Simulation summary

Crystal & Space group & Case & Functional & Remark & Result & experiment \\
\hline
Cr₂RhN & No. 187 & neutral antisite N on the Cr sublattice, 36-atom simulation cell, with respect to the elemental phases & SevenNet-0 (machine-learned potential) & - & formation energy 2.33 eV & - \\
ScPd₂In₇ & No. 139 & - & BEEF-vdW & - & density of states within about 0.2 eV of the Fermi level 0.327 states/eV per atom & - \\
Y3PdZn3Si2 & P-62m & (10-10) surface, 5.9 Å film & DFT (PBEsol) & - & work function 3.14 eV & - \\
Ag₂Cu₂In(101̄1) surface & No. 166 & film thickness 7.5 Å & hybrid DFT (HSE06) & doubtful & density of states within about 0.2 eV of the Fermi level 0.263 states/eV per atom & - \\
Mo₂P₃As(010) surface & No. 8 & film thickness 7.9 Å & hybrid DFT (HSE06) & - & density of states within about 0.2 eV of the Fermi level 0.465 states/eV per atom & - \\
MnCoAl & No. 129 & - & DFT (r2SCAN) & - & net magnetic moment 0.63 μB/atom & - \\
Co4Cu & R-3m & (10-11) surface, 8.5 Å film & DFT (r2SCAN) & - & density of states within about 0.2 eV of the Fermi level 0.664 states/eV per atom; spin polarisation near the Fermi level -59.28 %; largest spin moment on one atom 2.010 μB & - \\
Hg2GeSe4 & I-4 & neutral Ge vacancy, 35-atom cell & hybrid DFT (HSE06) & - & computed widest gap near the Fermi level 1.259 eV; computed gap between filled and empty levels 1.259 eV & undoped Hg2GeSe4 (I-4): optical gap = 1.17 eV (at an unstated temperature, by diffuse reflectance) \\